Simulation summary

| formula | symmetry | case | method | remark | energy of formation [eV per atom] | experiment |
|---|---|---|---|---|---|---|
| ordered Si0.125Ge0.875 | P3m1, trigonal | - | DFT (PBE) | - | 0.02 | - |
| HfZrCl8 | P2 | - | DFT (LDA) | doubtful: it includes the strain energy of another functional's geometry | -2.02 | - |
| Pb3ZrTi2O9 | P4/mmm, tetragonal | - | DFT (PBE) | doubtful: it includes the strain energy of another functional's geometry | -2.29 | - |
| ZrSi3O8 | Fmm2 | - | rSCAN | doubtful: it includes the strain energy of another functional's geometry | -3.04 | - |
| Al2SiGeO7 | Cm | - | DFT (PBEsol) | - | -2.64 | - |
| Mg2GeSe6S | - | ultrathin sheet | revPBE | doubtful: it includes the strain energy of another functional's geometry | -0.45 | - |
| BiPb2TaO6 | Fm-3m, cubic | - | DFT (LDA) | - | -1.96 | - |
| TiMoN2 | P3m1, trigonal | - | PET-OMat-S (machine-learned potential) | - | -1.02 | - |
| ZrRuNiSi2 | I-4m2, tetragonal | - | MACE-MPA-0 (machine-learned potential) | - | -0.79 | - |
| bismuth monotelluride | F-43m, cubic | - | PET-MAD-S 1.6 (machine-learned potential) | doubtful: it includes the strain energy of another functional's geometry | 0.32 | BiTe (P-3m1): formation enthalpy -34 kJ/mol (298 K, EMF of concentration cells) |
| Au4In7Sn | P-43m, cubic | - | DFT (PBE) | - | -0.23 | - |
| LiNbF6 | R-3 | - | DFT (PBEsol) | - | -3.21 | - |
| silica | Pna2_1, orthorhombic | - | DFT (PBEsol) | doubtful: it includes the strain energy of another functional's geometry | -2.87 | SiO2 (alpha quartz, P3121): formation enthalpy -3.1471 eV/atom |
| Cr2FeCoO6 | R3, rhombohedral | - | DFT (r2SCAN) | doubtful: it includes the strain energy of another functional's geometry | -1.88 | - |
| Sc2InAlO6 | P-6m2, hexagonal | - | PW91 | doubtful: it includes the strain energy of another functional's geometry | -2.84 | - |
| TiWO5 | I4mm, tetragonal | - | DFT (PBEsol) | - | -2.48 | - |
| YAuOS | P3m1, trigonal | - | SevenNet-l3i5 (machine-learned potential) | - | -1.34 | - |
| WFeCo2P2 | Pmc2_1, orthorhombic | - | vdW-DF | doubtful: it includes the strain energy of another functional's geometry | -0.29 | - |
| Na2LiAsO4 | P-6m2 | - | DFT (r2SCAN) | doubtful: it includes the strain energy of another functional's geometry | -1.43 | - |
| rock salt tin monophosphide | Fm-3m, cubic | - | DFT (PBEsol) | - | -0.08 | - |
| BiSbS4 | P-6m2 | - | DFT (PBEsol) | - | 0.06 | - |
| HfNbN2 | C2/m, monoclinic | ordered C2/m structure | DFT (PBEsol) | - | -1.61 | - |
| Nb4Co7Cu | P2/m, monoclinic | - | DFT (PBEsol) | - | -0.16 | - |
| Ge2InNbO6 | Amm2 | - | SevenNet-0 (machine-learned potential) | - | -1.72 | - |